First-principles data

- Mo2CaO4 (space group Imma, no. 74), vanadium-for-Mo substitution, 1 in 8: LDA+U (remark: doubtful: the moment doesn't fit the electron count, so bands are partly filled on this k-mesh) net spin magnetisation per cell 0.638 μ_B, largest on-site spin moment 1.822 μ_B
- HfTaPd6 (space group P63/mmc), neutral Ta vacancy, 48-atom cell, from the pure elements: DFT-HSE06 (remark: doubtful: it includes the strain energy of another functional's geometry) energy of formation 1.29 eV
- AuBa2O2I(11-20) (space group R-3m, no. 166), 6.5 Å film: DFT-PBEsol ionization energy 3.73 eV
- ZnMo3 (space group Pm-3n, no. 223), neutral interstitial H (H_i), 32-atom cell: DFT-HSE06 density of states within about 0.4 eV of the Fermi energy 0.446 states/eV per atom
- MnFe2Ni3 (space group P4/nmm), (100) surface, 3.5 Å film: DFT-HSE06 (remark: doubtful) DOS spin polarization near EF 16.73 %
- InNi8Sc3 (space group P3m1, no. 156), Lu-for-Sc substitution (LuSc) (next to 1 In, 12 Ni and 3 Sc), 16.7% Lu: DFT-r2SCAN a-axis lattice constant 4.860 Å, c-axis lattice parameter 7.933 Å, average bond length at the dopant site (16 nearest neighbors) 2.897 Å, relative change in mean atomic volume 0.937 %
- Co2NiGe2 (space group P-6m2, no. 187): DFT-PBEsol (remark: not the ground state) magnetic moment 0.31 μB/atom
- Zn2HgCdS4 (space group P-42m, no. 111), neutral antisite Hg on the Zn sublattice (HgZn), 32-atom cell, from the pure elements: DFT-HSE06 (remark: doubtful: it includes the strain energy of another functional's geometry) energy of formation 1.53 eV
- Ni6In2C (space group P4/mmm), neutral Ni vacancy (13-fold site), 36-atom cell: DFT (LDA) density of states within about 0.4 eV of the Fermi energy 0.659 states/eV per atom
- InPS (space group P21/m, no. 11): MACE-MPA-0 (machine-learned potential) atomic volume 21.3 Å3/atom
- ZrHf2Sc8 (space group P-1, no. 2), Nb-for-Sc substitution (NbSc) (next to 2 Hf, 9 Sc and 1 Zr), 1 in 24: MACE-MPA-0 (machine-learned potential) energy of substitution 0.23 eV
- W3Mo3Al2 (space group R32): PET-MAD-S 1.6 (machine-learned potential) Voigt–Reuss–Hill shear modulus 141.8 GPa, Young's modulus (Voigt–Reuss–Hill average) 345.9 GPa, second-order elastic constant C11 386.8 GPa, second-order elastic constant C12 105.9 GPa, second-order elastic constant C13 126.0 GPa, second-order elastic constant C33 363.2 GPa
- Sn5Mg2 (space group P4/mbm, no. 127): DFT-PBEsol (remark: without LO-TO splitting) highest optical phonon frequency at Γ 205 cm-1
- RhFeBaAs2(100) (space group I-4m2, no. 119), 4.0 Å film: r2SCAN+rVV10 surface energy γ 1.01 J/m^2
- Bi2Te3-type diindium tritelluride, Ge-for-In substitution (GeIn), 1 in 14: DFT (LDA) (remark: doubtful: it includes the strain energy of another functional's geometry) energy of substitution 0.63 eV
- melilite-type Nd2Be2SiO7(100), 3.7 Å film: DFT-PBEsol surface energy γ 1.20 J/m^2
- SnY4La4Ge3O2 (space group Amm2, no. 38): DFT-PBEsol density of states within about 0.4 eV of the Fermi energy 0.767 states/eV per atom, energy of mixing ΔE_mix (reference states: La2Y2Sn2O and La2Y2Ge2O, both in space group I4/mmm) 6.973 meV/atom
- FeCr2 (space group Fmmm, no. 69): vdW-DF density of states within about 0.4 eV of the Fermi energy 0.925 states/eV per atom, DOS spin polarization near EF 9.64 %, largest on-site spin moment 1.907 μ_B
- zinc silicate(101) (space group I-42m, no. 121), 4.0 Å film: SCAN ionization energy 7.17 eV
- SnGe5Si8 (space group Imm2, no. 44), C-for-Ge substitution (CGe) (site 3 of 5), 1 in 10: GW (G₀W₀@r2SCAN) calculated largest eigenvalue gap in the neighborhood of the Fermi level 0.698 eV, calculated HOMO-LUMO gap 0.698 eV
- Ga3La (space group P63/mmc, no. 194), neutral antisite La on the Ga sublattice (LaGa), 24-atom cell, Ga-rich: DFT-r2SCAN energy of formation 4.11 eV
- Zr5HfC4N2 (space group C2/m, no. 12): DFT-r2SCAN formation energy per atom -1.45 eV/atom
- FeLa2LiO6 (space group R-3, no. 148), Au-for-Li substitution (AuLi), 1 in 4: r2SCAN+rVV10 (remark: not the ground state) net spin magnetisation per cell 14 μ_B, largest on-site spin moment 3.116 μ_B
- Mo5VTi2 (space group I4/mmm, no. 139): DFT-HSE06 density of states within about 0.4 eV of the Fermi energy 0.894 states/eV per atom
- NbLa3O7 (space group Cmcm, no. 63), Ir-for-Nb substitution (IrNb), 1 in 4: MACE-MPA-0+D3(BJ) (machine-learned potential) energy of substitution 6.95 eV
- Cu2PtCo(110) (space group P4mm, no. 99), 3.8 Å film: DFT-HSE06 (remark: doubtful) DOS spin polarization near EF -5.62 %
- IrRhGe4 (space group Fddd): DFT-HSE06 density of states within about 0.4 eV of the Fermi energy 0.316 states/eV per atom
- Lu8C3N (space group R-3m): DFT-r2SCAN formation energy per atom -0.74 eV/atom
- zinc polonide (space group F-43m, no. 216): PET-MAD-S 1.6 (machine-learned potential) atomic volume 31.6 Å3/atom; vs measured: volume 31.39 Å³/atom (diffraction)
- InZn4Cu5 (space group P4/mmm, no. 123): DFT-HSE06 atomic volume 13.8 Å3/atom
- Zr2Hf3Se6Te4 (space group P3m1, no. 156), Ta-for-Zr substitution (TaZr) (site 1 of 2), 1 in 6: TASK density of states within about 0.4 eV of the Fermi energy 0.213 states/eV per atom
- ZrBe2(11-20) (space group P6/mmm, no. 191), 9.5 Å film: PET-OMAD-S (machine-learned potential) surface energy γ 2.22 J/m^2